DFT-PBE run on CNNb2 in P-3m1 finished: atomic volume = 11.0 Å^3/atom
MACE-MPA-0 (machine-learned potential) run on Cl3P3Sb2V2 in Pmm2, P = 1.5 GPa finished: atomic volume = 22.0 Å^3/atom
PET-OMat-S (machine-learned potential) run on Mg2CdHgTe4 in Cm finished: atomic volume = 35.5 Å^3/atom
PET-MAD-S 1.6 (machine-learned potential) run on AlTa in R-3m finished: atomic volume = 17.0 Å^3/atom
DFT-PBEsol run on Ni3Pd in Fm-3m, P = 6 GPa finished: atomic volume = 11.4 Å^3/atom
DFT-PBE run on C15 HfZn2 in Fd-3m finished: atomic volume = 16.5 Å^3/atom; vs experiment: volume 16.34 Å³/atom (diffraction)
PET-MAD-S 1.6+D3(BJ) (machine-learned potential) run on InN2Sc in R3m finished: atomic volume = 14.9 Å^3/atom
SevenNet-l3i5 (machine-learned potential) run on AlCa2O6Ta in I4/m, -2% [100] uniaxial strain finished: atomic volume = 11.3 Å^3/atom